First-principles data

crystal & symmetry & case & theory & remark & result & expt. \\
\hline
rhombohedral ordered Mg$_{0.2}$Cd$_{0.8}$S & R3m & - & MACE-MPA-0 (machine-learned potential) & - & elastic stiffness c44 12.63 GPa & - \\
rhombohedral CdHgCs$_{4}$Te$_{2}$ & R$\bar{3}$m & - & PET-OMAD-S (machine-learned potential) & - & elastic stiffness c44 6.87 GPa; Poisson's ratio (Hill) 0.253; polycrystalline P-wave velocity 2.116 km s⁻¹; transverse wave speed c$_{T}$ in a polycrystalline solid 1.217 km s⁻¹; Debye temperature (elastic) 115.4 K & - \\
rhombohedral In$_{3}$VO$_{6}$ & R3 & - & PET-OMat-S (machine-learned potential) & - & elastic stiffness c44 57.94 GPa; Poisson's ratio (Hill) 0.336; polycrystalline P-wave velocity 6.073 km s⁻¹; transverse wave speed c$_{T}$ in a polycrystalline solid 3.018 km s⁻¹; Debye temperature (elastic) 433.2 K & - \\
hexagonal RuFe$_{7}$ & P$\bar{6}$m2 & - & PET-OMat-S (machine-learned potential) & - & elastic stiffness c44 107.7 GPa; Poisson's ratio (Hill) 0.105; polycrystalline P-wave velocity 5.381 km s⁻¹; transverse wave speed c$_{T}$ in a polycrystalline solid 3.575 km s⁻¹; Debye temperature (elastic) 526.8 K & - \\
Sr2InSbO6 & P4/mmm & on the lattice of Ba2InSbO6 & MACE-MPA-0+D3(BJ) (machine-learned potential) & - & elastic stiffness c44 24.03 GPa; Poisson's ratio (Hill) 0.289 & - \\
beta-Sn3N4 & P63/m & - & GGA-PBEsol & - & elastic stiffness c44 33.73 GPa; Poisson's ratio (Hill) 0.375; H$_{V}$ (empirical estimate) 4.731 GPa; polycrystalline P-wave velocity 5.155 km s⁻¹; transverse wave speed c$_{T}$ in a polycrystalline solid 2.305 km s⁻¹; Debye temperature (elastic) 303.6 K & Sn3N4 (γ, spinel, Fd-3m): Vickers hardness 11 GPa \\
Y2CrCoO6 & P-6m2 & - & MACE-MPA-0 (machine-learned potential) & - & elastic stiffness c44 76.12 GPa & - \\
YSc2Al2N5 & R-3m & - & MACE-MPA-0 (machine-learned potential) & - & elastic stiffness c44 121.1 GPa; Poisson's ratio (Hill) 0.248; polycrystalline P-wave velocity 8.924 km s⁻¹; transverse wave speed c$_{T}$ in a polycrystalline solid 5.165 km s⁻¹; Debye temperature (elastic) 769.9 K & - \\
cubic elemental iron & Fm$\bar{3}$m & - & PW91 & doubtful & elastic stiffness c44 184.9 GPa; Poisson's ratio (Hill) 0.307; polycrystalline P-wave velocity 7.210 km s⁻¹; transverse wave speed c$_{T}$ in a polycrystalline solid 3.805 km s⁻¹; Debye temperature (elastic) 583.0 K & Fe (Im-3m): Poisson's ratio 0.28 (welded), longitudinal speed of sound 5950 m/s (298 K, electrolytic iron), transverse speed of sound 3.24 km/s (polycrystal, 295 K), Debye temperature 453 K (calorimetric, fitted to heat capacity curve) \\
HgZn2S3 & P3m1 & - & PET-MAD-S 1.6 (machine-learned potential) & - & elastic stiffness c44 19.37 GPa; Poisson's ratio (Hill) 0.341; polycrystalline P-wave velocity 4.250 km s⁻¹; transverse wave speed c$_{T}$ in a polycrystalline solid 2.088 km s⁻¹; Debye temperature (elastic) 250.7 K & - \\
TiNbAlC & P-6m2 & - & PET-MAD-S 1.6 (machine-learned potential) & - & elastic stiffness c44 138.9 GPa; Poisson's ratio (Hill) 0.191; polycrystalline P-wave velocity 7.733 km s⁻¹; transverse wave speed c$_{T}$ in a polycrystalline solid 4.778 km s⁻¹; Debye temperature (elastic) 649.2 K & - \\
tetragonal MnCuKS$_{2}$ & I$\bar{4}$m2 & - & GGA-PBEsol & - & elastic stiffness c44 12.41 GPa; maximum site-projected spin moment 4.037 μB; Poisson's ratio (Hill) 0.286; polycrystalline P-wave velocity 4.202 km s⁻¹; transverse wave speed c$_{T}$ in a polycrystalline solid 2.300 km s⁻¹; Debye temperature (elastic) 282.4 K & - \\
tetragonal Sn$_{2}$NS & P4/mmm & - & PET-MAD-S 1.6 (machine-learned potential) & - & elastic stiffness c44 27.98 GPa; Poisson's ratio (Hill) 0.279; polycrystalline P-wave velocity 4.487 km s⁻¹; transverse wave speed c$_{T}$ in a polycrystalline solid 2.483 km s⁻¹; Debye temperature (elastic) 308.1 K & - \\
W2MoN3 & R32 & R32 order with 58% unlike pairs & MACE-MPA-0 (machine-learned potential) & - & elastic stiffness c44 199.7 GPa; highest phonon frequency at q = 0 for the cell used in the calculation 587.6 cm-1; total energy with respect to the R32 configuration with 67% unlike-atom pairs -0.561 meV per atom & - \\
tetragonal Y$_{6}$InC$_{2}$Pb & P4/mmm & - & PET-OMAD-S (machine-learned potential) & - & elastic stiffness c44 61.26 GPa & - \\
Be3Cd2Zn2Se7 & R3m & - & MACE-MPA-0+D3(BJ) (machine-learned potential) & - & elastic stiffness c44 19.91 GPa; Poisson's ratio (Hill) 0.328; polycrystalline P-wave velocity 4.379 km s⁻¹; transverse wave speed c$_{T}$ in a polycrystalline solid 2.217 km s⁻¹; Debye temperature (elastic) 265.3 K & - \\
Sn3Ge4Si3 & R3m & - & PET-OMat-S (machine-learned potential) & - & elastic stiffness c44 31.94 GPa; Poisson's ratio (Hill) 0.232; H$_{V}$ (empirical estimate) 5.289 GPa; polycrystalline P-wave velocity 4.670 km s⁻¹; transverse wave speed c$_{T}$ in a polycrystalline solid 2.759 km s⁻¹; Debye temperature (elastic) 305.7 K & - \\
GeSi4C5 & R3m & - & SevenNet-l3i5+D3(BJ) (machine-learned potential) & - & elastic stiffness c44 106.4 GPa; Poisson's ratio (Hill) 0.256; H$_{V}$ (empirical estimate) 18.97 GPa; polycrystalline P-wave velocity 9.999 km s⁻¹; transverse wave speed c$_{T}$ in a polycrystalline solid 5.729 km s⁻¹; Debye temperature (elastic) 861.8 K & - \\
trigonal GaIn$_{2}$P$_{3}$ & P3m1 & - & MACE-MPA-0 (machine-learned potential) & - & elastic stiffness c44 27.71 GPa; Poisson's ratio (Hill) 0.304; H$_{V}$ (empirical estimate) 4.708 GPa; polycrystalline P-wave velocity 5.029 km s⁻¹; transverse wave speed c$_{T}$ in a polycrystalline solid 2.669 km s⁻¹; Debye temperature (elastic) 304.5 K & - \\
hexagonal ordered Si$_{0.5}$Sn$_{0.5}$ & P$\bar{6}$m2 & - & GGA-PBE & - & elastic stiffness c44 27.69 GPa & - \\
tetragonal ordered W$_{0.5}$Mo$_{0.5}$O$_{3}$ & P4/mmm & - & PET-OMat-S (machine-learned potential) & - & elastic stiffness c44 76.14 GPa & - \\
hexagonal In$_{2}$Cu$_{2}$O$_{5}$ & P6$_{3}$/mmc & - & MACE-MPA-0 (machine-learned potential) & - & elastic stiffness c44 27.15 GPa; Poisson's ratio (Hill) 0.405; polycrystalline P-wave velocity 5.096 km s⁻¹; transverse wave speed c$_{T}$ in a polycrystalline solid 2.038 km s⁻¹; Debye temperature (elastic) 291.1 K & - \\
wurtzite InAs & P63mc & - & GFN1-xTB (tight binding) & - & elastic stiffness c44 11.32 GPa; Poisson's ratio (Hill) 0.373; H$_{V}$ (empirical estimate) 2.218 GPa; polycrystalline P-wave velocity 3.601 km s⁻¹; transverse wave speed c$_{T}$ in a polycrystalline solid 1.619 km s⁻¹; Debye temperature (elastic) 178.8 K & InAs (F-43m): Poisson's ratio 0.28 (polycrystal), longitudinal speed of sound 4.35 km/s, transverse speed of sound 2.35 km/s, Debye temperature 248 K; InAs (sphalerite, F-43m): Vickers hardness 3.3 GPa \\
orthorhombic Zr$_{2}$SrBaO$_{6}$ & Pmm2 & - & rigid-ion Morse (force field) & doubtful & elastic stiffness c44 75.58 GPa; Poisson's ratio (Hill) 0.263; polycrystalline P-wave velocity 7.429 km s⁻¹; transverse wave speed c$_{T}$ in a polycrystalline solid 4.212 km s⁻¹; Debye temperature (elastic) 570.7 K & - \\